| Formula | Space group | Case | measured | Theory | Remark | Result |
|---|---|---|---|---|---|---|
| infinite-layer SrCuO2 | P4/mmm | at 8 GPa | - | OFR2 | - | density of states within about 0.2 eV of the Fermi level 0.170 states/eV per atom; mean Fermi velocity 6.965 10⁵ m/s |
| VTiHfSe6 | #8 | uniaxially strained by +1.5% along [010] | - | HSE06+D3(BJ) | - | calculated band gap 0.00 eV |
| AlPtCuRu | #216 | - | - | r²SCAN | doubtful | density of states within about 0.2 eV of the Fermi level 0.834 states/eV per atom; largest spin moment on one atom 0.856 μB |
| Hf2SnGeO8 | I-4m2 | +2.25% shear strain between [110] and [001] | - | r²SCAN | doubtful | hole mass (harmonic mean over directions) 1.560 m_e |
| C10H8BrN3O2 | #11 | (001)-plane biaxial strain: -2% | - | vdW-DF-cx | doubtful | mean electron mass 8.42 electron masses |
| BaZnInGa2 | Imm2 | - | - | PBEsol+D3(BJ) | - | volume 22.1 Å³ per atom |
| cotunnite-type CaH2 | Pnma | - | a = 5.97, b = 3.602, c = 6.834 Å (150 K, diffraction, on the paper's own axes), density 1.9 g/cm³ (orthorhombic, calculated from unit cell) | GGA-PBEsol | - | lattice constant a 5.808 Å; lattice constant b 3.532 Å; lattice constant c 6.682 Å; density 2.040 g/cm³; mean distance to the nearest neighbour 2.269 Å |
| AlNaSi | #129 | - | a = 4.122, c = 7.363 Å (anti-PbFCl type, single crystal, single-crystal XRD) | r²SCAN | - | lattice constant a 4.107 Å; lattice constant c 7.312 Å; density 2.102 g/cm³; mean distance to the nearest neighbour 2.742 Å |
| La2MgTe4 | #166 | - | - | r²SCAN+rVV10 | - | calculated band gap 1.63 eV |
| Hf2VS2Se4 | P-3m1 | +1.6% uniaxial strain along [0001] | - | rVV10 | - | volume 23.5 Å³ per atom |
| In3Pt2 | #164 | uniaxially strained by -3% along [0001] | - | GGA-PBEsol | - | density of states within about 0.2 eV of the Fermi level 0.239 states/eV per atom; uniaxial stress, positive in tension -4.969 GPa |
| Na2Se5 | #12 | +2.25% [001]/[010] shear strain | - | G0W0+BSE | - | median energy of the optical transitions 3.407 eV |